DFT results

| Crystal | Symmetry | Case | Method | Result | measured |
|---|---|---|---|---|---|
| hexagonal B4GaTa3 | P-6m2, no. 187 | - | GGA-PBEsol | resistivity at 300 K of a square wire 8 nm wide 16.2 μΩ cm | - |
| orthorhombic Sn2Sr | Cmcm, no. 63 | - | r²SCAN+rVV10 | highest plasma frequency of any direction 6.87 eV; difference between the highest and the lowest plasma frequency 5.22 eV | - |
| hexagonal BiI3 (bismuth iodide) | P6322, no. 182 | - | r²SCAN+rVV10 | volume 41.6 Å³/atom | BiI3 (R-3): volume = 42.23 Å³/atom (diffraction) |
| monoclinic AlF5Pb | P21/m, no. 11 | - | HSE06 hybrid DFT | computed band gap 6.98 eV | - |
| rhombohedral Au3K2P2Rb | R-3m, no. 166 | - | HSE06 hybrid DFT | computed least direct gap 1.74 eV | - |
| CsCl-type TlBr | Pm-3m | - | r²SCAN, of the electrons alone, at long wavelengths | birefringence 0.000; refractive index 2.381 | refractive index = 2.384 (CsCl type, at 650 nm) |
| hexagonal Ba3C3CoN3 | P63/m, no. 176 | temperature: 300 | Boltzmann equation in PET-MAD, on a structure that the potential relaxed and DFT didn't | mean lattice thermal conductivity at 300 K by the Boltzmann equation in a learned potential 1.74 W/(m K); lattice thermal conductivity in its best direction at 300 K by the Boltzmann equation in a learned potential 2.95 W/(m K); lattice thermal conductivity in its worst direction at 300 K by the Boltzmann equation in a learned potential 1.13 W/(m K); ratio of the best direction's lattice thermal conductivity to the worst's at 300 K by the Boltzmann equation in a learned potential 2.61; mean lattice thermal conductivity with one isotope of each element at 300 K by the Boltzmann equation in a learned potential 1.75 W/(m K); mean width of the phonons, as a share of their frequency, at 300 K by the Boltzmann equation in a learned potential 7.1 % | - |
| tetragonal LaN2Ru | P4/mmm, no. 123 | - | GGA-PBEsol | resistivity at 300 K 18.8 μΩ cm | - |